First-principles data

When MnFe5Ni6 (P4/mmm, No. 123) (-1% (001) biaxial strain) is calculated with GGA-PBEsol, the magnetic moment is 1.4 Bohr magnetons per atom.

We ran GGA-PBE on α-lithium aluminium oxide (R-3m, No. 166) (uniaxially strained by -1.5% along [0001]) (remark: without LO-TO splitting) and found that its highest optical phonon frequency at Γ is 705 cm^-1.

When Hf8C5 (R-3m, No. 166) is calculated with PET-MAD-S 1.6 (machine-learned potential), the E_form is -0.9 eV/atom.

We ran GGA-PBE on TiIrO4 (I-4m2, No. 119) (uniaxially strained by -1% along [110]) and found that its mean transverse normal strain is 0.429 %.

When ScLuTa2O8 (P2, No. 3) (uniaxially strained by +1.5% along [001]) is calculated with GGA-PBE, the a is 4.906 Å, the cell length b is 5.776 Å, the lattice constant c is 5.294 Å, the ρ is 7.865 g/cm^3, the mean distance to the closest neighbouring atom is 1.983 Å and the shortest center-to-vertex distance in the O coordination polyhedron is 1.906 Å.

When dimagnesium plumbide (Mg2Pb) (Fm-3m, No. 225) (uniaxially strained by -2% along [110]) is calculated with GGA-PBEsol, the density of states within about 0.2 eV of the Fermi energy is 0.104 states/eV per atom, the E_strained − E_unstrained is 1.943 meV per atom and the uniaxial stress σ (positive in tension) is -1.215 GPa.

We ran GGA-PBEsol on Mn3Ir3Sn2 (P4mm, No. 99) and found that its E_form is 0.0 eV/atom.

We ran PET-OMat-S (machine-learned potential) on a 2D sheet of SnPt3S2Se6 (uniaxial ε = +0.8% along the shortest lattice translation) and found that its E_strained − E_unstrained is 0.554 meV per atom and its in-plane uniaxial stress (+ tensile, − compressive) is 0.532 N/m.

When magnesium germanium nitride (MgGeN2) (P3m1, No. 156) (under biaxial strain of +1% in the (0001) plane, other dimensions fixed) is calculated with GW (G0W0 from PBE), the computed band gap is 1.1 eV. As measured, MgGeN2 (Pna21) has a band gap of 4.28 eV (film, optical transmittance).

When Fe2Pt3Ni3 (P-4m2, No. 115) is calculated with GGA-PBE, the atomic volume is 13 A^3/atom.

We ran rev-vdW-DF2 on ordered GeSe0.5Te0.5 (P21/m, No. 11) and found that its atomic volume is 26 A^3/atom.

When Ga2SiO5 (Pnma, No. 62) is calculated with SevenNet-0 (machine-learned potential), the atomic volume is 12 A^3/atom.